Calculated properties

PBEsol run on alpha-Sn (space group Fd-3m, No. 227) finished: mean atomic volume = 35 Å³/atom; vs measured: volume 34.19 Å³/atom (diffraction)
LDA run on B4Sb3P (space group P-43m, No. 215) finished: electron effective mass m* = 0.31 m0